compound; space group; system; theory; remark; result; measured
intermetallic YCu2Er; Fm-3m; -; SevenNet-l3i5 (machine-learned potential); -; "speed of sound (longitudinal, polycrystalline) 3.684 km s⁻¹; polycrystalline transverse sound velocity 1.797 km s⁻¹; elastic-constant Debye temperature T_D 219.1 K"; -
CsCl-type ruthenium monosilicide; -; +3% biaxial strain in the (110) plane, other dimensions held; PET-MAD-S 1.6 (machine-learned potential); -; lowest zone-center optical phonon frequency (negative if imaginary) 156.7 1/cm; -
bismuth ruthenium oxide BiRuO3; R3c; +0.75% uniaxial strain along [0001]; GGA-PBE; -; "density of states within about 0.2 eV of the Fermi energy 0.708 states/eV per atom; E(ε) − E(0) 0.108 meV per atom; applied uniaxial stress (σ > 0 for tension) 0.626 GPa"; -
cesium potassium chromium oxide Cs2KCrO3; P213; -; r2SCAN meta-GGA; -; net magnetic moment μ 0.4 μB/atom; -
Ge2BiGaTe5; P3m1; -; rev-vdW-DF2; doubtful: the cells may differ in a second way, such as a distortion that only some of them made, so their differences needn't come from the stated change; density of states within about 0.2 eV of the Fermi energy 0.408 states/eV per atom; -
TiSi2O6; C2; +0.75% biaxial strain in the (001) plane; GGA-PBE; -; volume per atom 16 Å³/atom; -
CaSn3Se2S2; P4/mmm; +1% biaxial strain in the (001) plane; GGA-PBEsol; -; "a-axis lattice constant 5.891 angstrom; cell parameter along the c axis 5.824 angstrom; ρ 5.079 g/cc; average nearest-neighbor distance ⟨d_NN⟩ 2.912 angstrom; minimum first-shell distance around Ca 2.912 angstrom; longest Ca bond length in the first coordination shell 2.946 angstrom"; -
CuAlNF; P3m1; -; PET-MAD-S 1.6 (machine-learned potential); without LO-TO splitting; highest Γ-point phonon frequency 780 1/cm; -
NaCl-type thulium arsenide; -; -; r2SCAN+D4; -; volume per atom 24 Å³/atom; volume 23.28 Å³/atom (diffraction)
rocksalt sodium fluoride; -; -; GGA-PBE; -; computed band-gap energy 6.1 eV; band gap 11.5 eV (approximate value)
intermetallic Co6Pd; C2/m; -3% biaxial strain in the (100) plane; WC; -; net magnetic moment μ 1.5 μB/atom; -
lanthanum yttrium oxide LaY3O6; Cm; +1.6% uniaxial strain along [001]; HSE06@PBE; -; computed band-gap energy 5.8 eV; -
Ag2Cu3NiSn2; Pm; -; WC; -; density of states within about 0.2 eV of the Fermi energy 0.378 states/eV per atom; -
copper nickel oxide CuNi2O3; C2/m; -1.6% uniaxial strain along [001]; GGA-PBEsol; doubtful; density of states within about 0.4 eV of the Fermi energy 0.473 states/eV per atom; -
double perovskite Ba2ScNbO6; Fm-3m; -; HSE06 hybrid DFT; -; computed band-gap energy 4.1 eV; -
potassium scandium tin oxide KScSn2O6; Amm2; -; TPSS; -; computed smallest direct gap 2.392 eV; -